DFT results

## trigonal CdHg2Te3 in P3m1, V_Hg (q = 0) (site 1 of 4), 36-site supercell, all Δμ = 0 relative to the elemental phases
r²SCAN results
remark: doubtful
formation energy: 1.67 eV

## orthorhombic Fr2TlTaO4 in Imm2, V_O (q = 0) (5-fold site), 32-site supercell, all Δμ = 0 relative to the elemental phases
r²SCAN results
remark: doubtful: the cell isn't fully relaxed
formation energy: 5.46 eV

## rhombohedral Ag3Cu2 in R-3m
PET-OMat-S (machine-learned potential) results
elastic constant C44: 26.24 GPa
Poisson's ratio (Hill average): 0.370
longitudinal speed of sound in a polycrystal: 3.833 km/s
transverse speed of sound in a polycrystal: 1.740 km/s
elastic Debye temperature: 233.9 K

## TiCoGe, (10-10) film, about 10 Å thick (on the ordered crystal's own axes)
LDA results
work function: 5.00 eV

## orthorhombic Y6Zn5Al (010) surface in Cmmm, 22.5 Å slab
HSE06 results
density of states within about 0.2 eV of the Fermi level: 0.667 states/eV per atom

## tetragonal CeRuAsO in P4/nmm
HISS results
largest spin moment on one atom: 0.902 μB

## orthorhombic TaMo5Pt10 in Immm
r²SCAN results
mean distance from Ta to its 12 nearest neighbours: 2.783 Å

## orthorhombic Zr2TiRh3 in Immm
SG4 results
density of states within about 0.2 eV of the Fermi level: 0.494 states/eV per atom

## tetragonal Ca2Pd4SnSi3 in P-4m2, Al_Si (5-fold site), substitution level 1/12
HISS results
density of states within about 0.4 eV of the Fermi level: 0.362 states/eV per atom

## SrYAuSe2S in Pm
PET-OMAD-S (machine-learned potential) results
bulk modulus: 50 GPa

## tetragonal HfTiN2O in I4mm
WC results
calculated widest gap near the Fermi level: 0.882 eV
calculated gap between filled and empty levels: 0.882 eV

## Sb3AsS6, V_As (q = 0) in a sheet, periodic cell with 40 atoms
PBEsol results
remark: doubtful
work function: 5.25 eV

## PtAg3 in C2/m, (010) surface, 8.5 Å film
LDA results
remark: doubtful: it includes the strain energy of another functional's geometry
surface energy: 1.73 J/m2

## monoclinic ZrMoTiSe3Te3 in Cm
r2SCAN+rVV10 results
density: 6.235 g/cm³
mean distance to the nearest neighbour: 2.642 Å
lattice constant a: 14.76 Å
lattice constant b: 3.634 Å
lattice constant c: 9.027 Å
β of the conventional cell: 109.9 °

## monoclinic Hf2TaSSe5 in Cm, nanosheet, 2-layer-thick film
LDA results
work function: 5.24 eV

## tetragonal Mg3Au12In in P4/mmm, Cd_Au (site 4 of 5), substitution level 1/24
optB88-vdW results
remark: doubtful: it includes the strain energy of another functional's geometry
substitution energy: 0.08 eV

## beta-Ti3Au in Pm-3n, Zr substituting for Au, 25% Zr
WC results
density of states within about 0.4 eV of the Fermi level: 1.328 states/eV per atom

## tetragonal La2Ni2Sn (100) surface in P4/mbm, 3.7 Å slab
r²SCAN results
calculated band gap: 0.00 eV

## Rb2VF2Cl4 in C2/m, (110) surface, 16.8 Å film
r²SCAN results
electron affinity: 5.23 eV

## trigonal AsSCl in P3m1
r2SCAN+D3(BJ) results
calculated band gap: 1.62 eV

## monoclinic PdTeI2 in P2_1/m
rev-vdW-DF2 results
density of states within about 0.4 eV of the Fermi level: 0.230 states/eV per atom

## monoclinic Cd3Zn5S5Se3 in Cm, Cu_i (q = 0), 32-site supercell, all Δμ = 0 relative to the elemental phases
r2SCAN+D3(BJ)-ATM results
formation energy: 2.67 eV

## monoclinic MgZr3Pt2PdAl2 in Cm, Mg_Pt (q = 0), 27-site supercell, all Δμ = 0 relative to the elemental phases
TM results
remark: doubtful: it includes the strain energy of another functional's geometry
formation energy: 2.68 eV

## monoclinic ordered CdS0.75Te0.25 in Cm
PBEsol results
volume: 26.7 Å³/atom

## monoclinic Co2Pd3Ni4 (110) surface in C2/m, 10.2 Å slab
HSE06 results
calculated band gap: 0.00 eV

## Ta6Mo in R-3
mBEEF results
density of states within about 0.2 eV of the Fermi level: 1.129 states/eV per atom

## trigonal PdNi2InSb in P3m1
PET-OMat-S (machine-learned potential) results
volume: 16.9 Å³/atom

## tetragonal W2RuPt in I4/mmm
rev-vdW-DF2 results
remark: doubtful: it includes the strain energy of another functional's geometry
formation energy: -0.16 eV/atom

## hexagonal cadmium telluride, Co_Cd, substitution level 1/18
AK13 results
calculated widest gap near the Fermi level: 1.352 eV
calculated gap between filled and empty levels: 1.352 eV
expt.: CdTe (P63mc): band gap 1.47 eV (film, UV-Vis absorption)

## In4Al2B2SbAs7 in Cm
MACE-MPA-0 (machine-learned potential) results
longitudinal speed of sound in a polycrystal: 4.410 km/s
transverse speed of sound in a polycrystal: 2.218 km/s
elastic Debye temperature: 254.7 K

## tetragonal Sr2Pt4GaAl3 in P-4m2
WC results
density of states within about 0.4 eV of the Fermi level: 0.479 states/eV per atom

## monoclinic zinc diphosphide, Ga_P (site 3 of 4), substitution level 1/16
HSE06 results
calculated widest gap near the Fermi level: 0.887 eV
calculated gap between filled and empty levels: 0.887 eV
expt.: undoped ZnP2 (beta, monoclinic, P21/c): band gap 1.6 eV (exciton optical spectroscopy)